Calculated properties

At the r²SCAN level, Y7Ir2Te2 [Imm2] (under biaxial strain of +1% in the (010) plane) shows a cell volume per atom of 27.3 A^3/atom.

At the GGA-PBEsol level, MnAu4CuGa2 [P4/mmm] (remark: not the ground state) shows a density of 14.03 g/cc, a mean nearest-neighbour (NN) spacing of 2.724 Å, a cell parameter a of 4.596 Å and a mean distance d_avg of the 8 nearest atoms from the Au site of 2.725 Å.

According to HSE06@PBE, Ba2TlPCl2 [P-6m2] (under biaxial strain of +1.5% in the (0001) plane) has a calculated min. direct gap of 1.189 eV.

At the HSE06 level, Ir3NiSi2 [Ibam] (remark: doubtful: it includes the strain energy of another functional's geometry) shows an energy relative to the P-4m2 ordering of 7.586 meV per atom.

At the HSE06 level, BaBiN3 [Pm-3m] shows a DOS within ~0.2 eV of E_F of 0.883 states/eV per atom.

According to GGA-PBEsol, K3Rb3H4Cl2 [C2] has a wavenumber of the lowest-lying optical phonon at the Brillouin zone centre (negative if imaginary) of 45.35 cm⁻¹, a one-third of the trace of the high-frequency dielectric tensor of 2.678 and an isotropically averaged refractive index n(λ → ∞) of 1.637.

According to CHGNet 0.3.0 (machine-learned potential), Ni4ZnO8 [R-3m] has a wavenumber of the lowest-lying optical phonon at the Brillouin zone centre (negative if imaginary) of 100.9 cm⁻¹.

According to AM05, TiMnCo4Pb2 [P4/nmm] (in the TiMnCo4Sn2 lattice) has a DOS within ~0.4 eV of E_F of 0.610 states/eV per atom, a spin polarization ratio near the Fermi energy of 3.02 % and a largest atomic spin magnetic moment of 3.264 μB.

According to LDA, α-cristobalite SiO2 [P4_12_12] has a calculated min. direct gap of 5.517 eV. Experimentally, SiO2 (P42/mnm) has an optical gap of 8.75 eV (single crystal, 290 K, optical absorption threshold).

According to HSE06, Al4PAsSb2 [Cm] (uniaxial strain ε = +1.5% along [001]) has a calculated E_g of 1.49 eV.

According to SevenNet-l3i5 (machine-learned potential), MnNi6Zn [P4/mmm] (remark: without LO-TO splitting) has a highest phonon wavenumber at q = 0 (without LO–TO splitting) of 257 cm⁻¹.

According to PET-OMAD-S+D3(BJ) (machine-learned potential), AuInGeS4 [I-4] has a heat of formation of -0.39 eV atom⁻¹.

At the HSE06 level, PbCdSn2Se4 [P-1] shows a calculated E_g of 0.00 eV.

At the PBE0-1/3 level, Au2GaAsSe4 [I-4] shows a calculated E_g of 1.98 eV.

At the HSE06+D3 level, MoH3F3 [R3m] (at 12 GPa) shows a volume strain ε_V of -9.489 %.

At the GGA-PBEsol level, BiGaWO6 [P312] shows a wavenumber of the lowest-lying optical phonon at the Brillouin zone centre (negative if imaginary) of -36.00 cm⁻¹, a one-third of the trace of the high-frequency dielectric tensor of 6.529 and an isotropically averaged refractive index n(λ → ∞) of 2.555.

According to GGA-PBEsol, Be3Mg3SeTe5 [P3m1] has a cell volume per atom of 26.3 A^3/atom.

According to MACE-MPA-0 (machine-learned potential), Mn2Co3Ge [P-3m1] (at 6 GPa) has a G_H of 103.9 GPa, a Young's modulus (Voigt–Reuss–Hill average) of 266.5 GPa, a C11 of 388.2 GPa, a C12 of 136.0 GPa, a C13 of 97.67 GPa and a C33 of 397.8 GPa.

At the BLYP level, CaPb2Te3 [Immm] shows an electron band mass of 0.17 mₑ.

According to MACE-MPA-0 (machine-learned potential), potarite (PdHg) [P4/mmm] has a cell volume per atom of 18.0 A^3/atom. Experiment gives PdHg (P4/mmm) a volume of 16.91 Å³/atom (diffraction).

At the HSE06 level, C10H24N2NiO6 [C2] shows a calculated E_g of 5.55 eV.

According to r²SCAN, CuPtF6 [P-1] has a largest atomic spin magnetic moment of 0.782 μB.

According to r2SCAN+D3(BJ)-ATM, C4HN5 [P2_1/c] (uniaxial strain ε = +1% along [100]) has a cell volume per atom of 12.4 A^3/atom. Experimentally, unstrained C4HN5 (P21/c) has a volume of 12.72 Å³/atom (200 K, diffraction).

At the HSE12s level, EuHg [Pm-3m] shows a magnetic moment per atom of 3.63 μB per atom.

According to evGW@r2SCAN, GeO2 [P2_1/c] (in the TiO2 lattice) has a calculated E_g of 3.95 eV. When unstrained GeO2 (rutile, P42/mnm) is measured, the band gap is 4.68 eV (10 K, optical absorption).

At the LAK level, Zn2GeSiAs4 [I-42m] shows a calculated min. direct gap of 0.476 eV.

At the r²SCAN level, NbN [Cmcm] shows a cell volume per atom of 10.8 A^3/atom. Experiment gives NbN (Fm-3m) a volume of 10.57 Å³/atom (diffraction).

At the GGA-PBEsol level, TiOsFeAl [F-43m] shows a density of 10.18 g/cc, a mean nearest-neighbour (NN) spacing of 2.572 Å, a cell parameter a of 5.939 Å and a mean distance d_avg of the 8 nearest atoms from the Os site of 2.572 Å.

According to GGA-PBEsol, Gd2C [R-3m] (uniaxial strain ε = -3% along [0001]) has an average lateral strain of 0.379 %.

According to GGA-PBEsol, CaCu3InS4 [Ama2] has an electron band mass of 0.19 mₑ.

At the HSE06+BSE level, LiBiO2 [P6_3/mmc] shows a lowest direct exciton binding energy of 0.526 eV, a first bright exciton energy E_X of 2.748 eV, a photon energy at which the absorption coefficient reaches 10 μm⁻¹ of 2.759 eV, a reflectance at 589 nm of 19.79 % and a real refractive index (589 nm) of 2.603.

According to HSE06+D3, C6H3I3 [P2_12_12_1] has a cell volume per atom of 19.9 A^3/atom. Experiment gives it a volume of 18.62 Å³/atom (161 K, diffraction).